{"compound": "Cu₂Bi₂Al₂S₃Cl₈", "space_group": "P6₃/m", "method": "PBE+D3(BJ)", "a-axis length [Å]": 6.545, "lattice parameter c [Å]": 22.95, "expt.": "a = 6.587, c = 22.655 Å (single crystal, single-crystal X-ray diffraction)"}
{"compound": "NbSnS₃Se", "space_group": "P3m1", "method": "PBE+D3(BJ)", "a-axis length [Å]": 3.546, "lattice parameter c [Å]": 11.62}
{"compound": "SnSi₂Ge₃", "space_group": "P1", "method": "DFT-PBEsol", "a-axis length [Å]": 4.051, "b [Å]": 7.053, "lattice parameter c [Å]": 10.72}
{"compound": "aluminum", "space_group": "Fm-3m", "method": "DFT-PBE", "a-axis length [Å]": 4.042, "density ρ [g/cm3]": 2.713, "mean nearest-neighbor separation [Å]": 2.858, "mean separation ⟨d⟩ between aluminum and its 12 closest neighbors [Å]": 2.858, "expt.": "a = 4.05 Å, density 2.702 g/cm³ (cubic)"}
{"compound": "HfWN₂", "space_group": "P3", "method": "DFT-PBE", "a-axis length [Å]": 5.232, "lattice parameter c [Å]": 5.880}
{"compound": "W4Ge3Si5", "space_group": "Cm", "method": "DFT-PBEsol", "a-axis length [Å]": 8.584, "b [Å]": 3.243, "lattice parameter c [Å]": 12.57}
{"compound": "TaSbO5", "space_group": "Pm", "method": "DFT-PBEsol", "a-axis length [Å]": 3.865, "b [Å]": 3.835, "lattice parameter c [Å]": 6.744, "density ρ [g/cm3]": 6.585, "mean nearest-neighbor separation [Å]": 1.924, "mean separation ⟨d⟩ between tantalum and its 6 closest neighbors [Å]": 1.993}
{"compound": "ScHO₂", "space_group": "Cmc2₁", "system": "N_O (3-fold site), x_N = 6.25%", "method": "r2SCAN+D3(BJ)", "a-axis length [Å]": 3.245, "b [Å]": 12.87, "lattice parameter c [Å]": 4.039}
{"compound": "TaNb₂N₃", "space_group": "P-6m2", "method": "DFT-PBEsol", "a-axis length [Å]": 2.931, "lattice parameter c [Å]": 8.588}
{"compound": "ScTlS2", "space_group": "P63/mmc", "method": "DFT-r2SCAN", "a-axis length [Å]": 3.790, "lattice parameter c [Å]": 14.96, "expt.": "a = 3.761, c = 14.942 Å (powder)"}
{"compound": "CrVO₃", "space_group": "R32", "system": "Ni_Cr, site fraction 1/8", "method": "DFT-PBE", "a-axis length [Å]": 4.923, "lattice parameter c [Å]": 14.05, "mean dopant–neighbour distance over the 6 closest atoms [Å]": 2.073, "volume change per atom [%]": -0.084}
{"compound": "hexagonal nickel(II) sulfide", "method": "DFT-PBEsol", "a-axis length [Å]": 3.406, "lattice parameter c [Å]": 5.078, "density ρ [g/cm3]": 5.910, "mean nearest-neighbor separation [Å]": 2.340, "minimum nearest-neighbour distance [Å]": 2.340, "expt.": "a = 3.44, c = 5.34 Å (NiAs type, composition may deviate from nominal), density 5.5 g/cm³ (NiAs type)"}
{"compound": "W₃Ge₂Si₄", "space_group": "C2/m", "method": "DFT-PBE", "a-axis length [Å]": 12.24, "b [Å]": 4.624, "lattice parameter c [Å]": 4.623, "density ρ [g/cm3]": 10.46, "mean nearest-neighbor separation [Å]": 2.633, "β (conventional cell) [°]": 100.8}
{"compound": "K₅NaSb₂O₈", "space_group": "P2", "system": "N_O (site 2 of 4), x_N = 12.5%", "method": "DFT-PBEsol", "a-axis length [Å]": 5.695, "b [Å]": 7.478, "lattice parameter c [Å]": 6.363, "mean dopant–neighbour distance over the 2 closest atoms [Å]": 2.198, "volume change per atom [%]": 2.202}
{"compound": "SiSn", "space_group": "P3m1", "system": "Mg_Si (site 1 of 6), x_Mg = 16.7%", "method": "DFT-PBEsol", "a-axis length [Å]": 4.125, "lattice parameter c [Å]": 22.41, "mean dopant–neighbour distance over the 4 closest atoms [Å]": 2.842, "volume change per atom [%]": 2.815}
{"compound": "indium monotelluride", "space_group": "P-6m2", "method": "PBE+D3(BJ)", "a-axis length [Å]": 4.325, "lattice parameter c [Å]": 17.37}
{"compound": "WMoO₆", "space_group": "Pmc2₁", "method": "rev-vdW-DF2", "a-axis length [Å]": 3.740, "b [Å]": 3.842, "lattice parameter c [Å]": 14.18, "density ρ [g/cm3]": 6.128, "mean nearest-neighbor separation [Å]": 1.788, "mean spacing of neighbouring layers [Å]": 7.088}
{"compound": "Sn₃GeSi₂N₈", "space_group": "Imm2", "method": "DFT-PBEsol", "a-axis length [Å]": 5.974, "b [Å]": 6.070, "lattice parameter c [Å]": 8.496}
{"compound": "tantalum", "system": "(001) slab, ~10 Å thick", "method": "DFT-PBE", "a-axis length [Å]": 3.319, "mean nearest-neighbor separation [Å]": 2.797, "thickness d from the bottommost to the topmost atom [Å]": 7.940}
{"compound": "VMo₂GeSi₅", "space_group": "Cm", "method": "DFT-PBEsol", "a-axis length [Å]": 11.98, "b [Å]": 4.508, "lattice parameter c [Å]": 4.539, "density ρ [g/cm3]": 6.302, "mean nearest-neighbor separation [Å]": 2.565, "β (conventional cell) [°]": 101.3}
{"compound": "BaZrO3", "space_group": "I4/mcm", "method": "DFT-PBE", "a-axis length [Å]": 5.990, "lattice parameter c [Å]": 8.472}
{"compound": "CsCdI3", "space_group": "Pm-3m", "method": "DFT-r2SCAN", "a-axis length [Å]": 5.982, "density ρ [g/cm3]": 4.856, "mean nearest-neighbor separation [Å]": 3.239, "mean separation ⟨d⟩ between iodine and its 2 closest neighbors [Å]": 2.991}
{"compound": "silica", "space_group": "P1", "system": "Ga_Si (site 1 of 4), site fraction 1/8", "method": "DFT-PBE", "a-axis length [Å]": 4.966, "b [Å]": 7.193, "lattice parameter c [Å]": 7.167, "mean dopant–neighbour distance over the 4 closest atoms [Å]": 1.843, "volume change per atom [%]": 2.350}
{"compound": "SnSiGe₂", "space_group": "P-4m2", "method": "DFT (LDA)", "a-axis length [Å]": 4.076, "lattice parameter c [Å]": 5.784}